compound; space group; case; theory; result; experiment
cubic K2SnCl6; Fm-3m; -; PBE0; calculated Eg^dir 4.509 eV; -
ordered Ga0.25Al0.75As0.5P0.5; Pm; -; GGA-PBEsol; calculated Eg^dir 1.328 eV; -
ScAl2GaN4; Cmmm; -; HSE; "calculated Eg^dir 3.594 eV; harmonic mean of the directional hole effective masses 0.572 m₀"; -
Ba1 Ge3 O4; P-62c; on the lattice of BaSn3O4; HSE; calculated Eg^dir 3.329 eV; -
C14N2H6SeS; P1; at 3 GPa; TASK; calculated Eg^dir 1.962 eV; -
ScLu2TaO7; Cmcm; -; HSE; calculated Eg^dir 4.549 eV; -
ordered Mg0.25Cd0.75S0.5Se0.5; R3m; -; HSE; calculated Eg^dir 1.302 eV; -
LiBiO3; R3c; on the lattice of LiNbO3; evGW@r2SCAN; calculated Eg^dir 2.738 eV; unstrained LiBiO3 (Pccn): optical gap = 1.7 eV (diffuse reflectance)
C4 Co1 Cs1 O4; I-4; -0.5% biaxial strain in the (001) plane; DD-r2SCANH; calculated Eg^dir 6.929 eV; -
AlNbO4; P21212; +1% biaxial strain in the (100) plane, other dimensions held; evGW0@r2SCAN; calculated Eg^dir 4.448 eV; -
Br3 C1 F3 Si1; C2/m; -; HSE06+D3; calculated Eg^dir 6.040 eV; -
Ga1 In1 Mg1 Se4; R3m; -; HSE; "calculated Eg^dir 0.491 eV; harmonic mean of the directional hole effective masses 0.473 m₀"; -
Ag1 H4 Tl3; Imm2; -; N12-SX; calculated Eg^dir 1.714 eV; -
Mg3N2; P-3m1; +3% biaxial strain in the (11-20) plane, other dimensions held; HSE; "calculated Eg^dir 2.414 eV; harmonic mean of the directional hole effective masses 0.432 m₀; energy relative to the unstrained structure 16.17 meV per atom; average in-plane normal stress (+ tensile, − compressive) 7.120 GPa"; unstrained Mg3N2 (Ia-3): band gap = 2.8 eV
In2 O4 Sr1; Ama2; -; HSE; "calculated Eg^dir 2.894 eV; harmonic mean of the directional hole effective masses 1.332 m₀"; In2 O4 Sr1 (tunnel structure, Pnma): band gap = 3.6 eV
ordered Mg0.25Cd0.75S0.25Se0.75; P3m1; -; BLYP; calculated Eg^dir 0.967 eV; -
C1 O2; R-3c; at 1 GPa; DD-r2SCANH; "calculated Eg^dir 12.03 eV; median optical transition energy 15.44 eV"; -
Ca3 O7 Ti2; Cmc21; +0.75% biaxial strain in the (001) plane; HSE; calculated Eg^dir 4.007 eV; unstrained Ca3 O7 Ti2 (Cmc21): band gap = 3.94 eV (single crystal, 300 K, optical absorption)
C6 Co1 Cs2 N6 Na1; Fm-3m; +2.4% biaxial strain in the (001) plane; HSE; "calculated Eg^dir 6.784 eV; energy relative to the unstrained structure 3.451 meV per atom; average in-plane normal stress (+ tensile, − compressive) 1.058 GPa"; -
CsScHgF6; P312; -; r²SCAN; calculated Eg^dir 3.973 eV; -
C7H5IO2; P21; -; HSE06+D3; calculated Eg^dir 3.252 eV; -
Cs2PtBi2; Cmcm; -; LC-ωPBE; calculated Eg^dir 5.102 eV; -
ordered Mg2Sn0.25Si0.75O4; Pm; -; DD-r2SCANH; "calculated Eg^dir 7.237 eV; median optical transition energy 15.81 eV"; -
Al2 N2 O1 S1 Zn2; Pm; -; MS1; calculated Eg^dir 1.333 eV; -
Ge1 P1; Cmc21; -; HSE06+D3(BJ); calculated Eg^dir 1.769 eV; Ge1 P1 (C2/m): band gap = 0.9 eV
Al2 Ca1 S4; I422; -0.8% uniaxial strain along [100]; DFT-LDA; calculated Eg^dir 3.416 eV; Al2 Ca1 S4 (Fddd): optical gap = 4.83 eV (at 13 K, by optical absorption, on a single crystal)
Pb2LaBiO6; C2/m; on the lattice of Ba2LaBiO6; HSE; calculated Eg^dir 2.597 eV; -
wolframite-type ScTaO4; P2/c; -1.2% uniaxial strain along [010]; M06-HF; calculated Eg^dir 12.85 eV; -
C14H6Br2O2; P-1; at 8 GPa; DFT-LDA; calculated Eg^dir 0.828 eV; -
cubic perovskite PbTiO3; -; -; evGW0@r2SCAN; "calculated Eg^dir 3.322 eV; median optical transition energy 7.270 eV"; -
Ge1 Li2 Se4 Sr1; I-42m; at 2 GPa; GAM; calculated Eg^dir 1.452 eV; -
Ba1 Hg3 Mg2 O6; C2/m; -; DD-RSH-CAM+SOC; calculated Eg^dir 4.460 eV; -